Calculated properties

AlB2-type MgB2
functional: hybrid DFT (HSE06)
bulk modulus: 154 GPa
measured: bulk modulus = 155 GPa (hexagonal MgB2 (AlB2 type), powder, 300 K, synchrotron x-ray diffraction in diamond anvil cell)

CrOCl (space group No. 59)
functional: r2SCAN+D3, Reuss's bound, as under hydrostatic pressure
bulk modulus: 29 GPa
measured: bulk modulus = 29 GPa (orthorhombic FeOCl-type layered ambient phase, single crystal, single-crystal x-ray diffraction in diamond anvil cell)

K2SO4 (space group Pnma)
functional: hybrid DFT (HSE06)
bulk modulus: 29 GPa

wurtzite-derived BeSiN2
functional: LAK
bulk modulus: 231 GPa

CaO
functional: PBE0
bulk modulus: 115 GPa
measured: bulk modulus = 110 GPa (rocksalt (B1), approximate value)

TaV2 Laves phase (space group No. 227)
functional: DFT (r2SCAN)
bulk modulus: 206 GPa
measured: bulk modulus = 194 GPa (resonant ultrasound spectroscopy)

hübnerite (MnWO4)
functional: revTPSS
bulk modulus: 131 GPa
measured: bulk modulus = 131 GPa (single crystal, high-pressure single-crystal diffraction of Macavei and Schulz)

Si
functional: OFR2
bulk modulus: 95 GPa
measured: bulk modulus = 99 GPa (experimental reference value)

alpha-AlO(OH)
functional: PBEsol, Reuss's bound at 300 K, on the crystal relaxed again in that
bulk modulus: 154 GPa
measured: bulk modulus = 145.3 GPa (ultrasonics by Haussühl)

KPb2Cl5 (space group P21/c)
functional: AM05, Reuss's bound, as under hydrostatic pressure
remark: it relaxed far from the starting structure
bulk modulus: 16 GPa

rock-salt YSb
functional: PET-OMAD, Reuss's bound at 300 K, on a structure that the potential relaxed and DFT didn't
bulk modulus: 60 GPa
measured: bulk modulus = 66 GPa (NaCl type)

chalcopyrite CuInSe2 (space group I-42d)
functional: optB88-vdW
bulk modulus: 55 GPa
measured: bulk modulus = 72 GPa (X-ray diffraction in a diamond anvil cell)

scheelite-type PbMoO4, at the r2SCAN geometry
functional: RPA
bulk modulus: 73 GPa
measured: bulk modulus = 64 GPa (scheelite, 298 K, isothermal, K' fixed at 4, high-pressure X-ray diffraction)

CeRhAs (space group Pnma)
functional: DFT (r2SCAN)
bulk modulus: 110 GPa
measured: bulk modulus = 70 GPa (250 K, synchrotron powder XRD in a diamond anvil cell to 2.5 GPa)

B1 ZrN
functional: r2SCAN+rVV10
bulk modulus: 269 GPa
measured: bulk modulus = 216 GPa (single crystal, from measured single-crystal elastic constants)

Lu2O3 (space group No. 206)
functional: AM05
bulk modulus: 154 GPa
measured: bulk modulus = 144 GPa (powder, equation of state)

hexagonal TiB2
functional: revPBE+D3
bulk modulus: 275 GPa
measured: bulk modulus = 250 GPa (single crystal, 300 K, rectangular parallelepiped resonance)

LaB6 (space group Pm-3m)
functional: RPBE
bulk modulus: 167 GPa
measured: bulk modulus = 170 GPa (200 K, from elastic constants)

L12 Zr3Al
functional: vdW-DF2
bulk modulus: 93 GPa

cubic SrCl2
functional: r2SCANh
bulk modulus: 38 GPa
measured: bulk modulus = 33.5 GPa (fluorite, 300 K, adiabatic, from single-crystal constants, pulse ultrasonic elastic constants)

η-TiNi3
functional: r2SCAN+rVV10
bulk modulus: 221 GPa

Bi4Si3O12 (space group No. 220)
functional: optB86b-vdW
bulk modulus: 68 GPa

cubic perovskite SrGeO3
functional: rVV10
bulk modulus: 153 GPa
measured: bulk modulus = 203 GPa (powder, synchrotron X-ray diffraction at 22-55 GPa)

CsCl-type LaAg (space group No. 221)
functional: SCAN
bulk modulus: 59 GPa
measured: bulk modulus = 48.9 GPa (270 K, from measured elastic constants)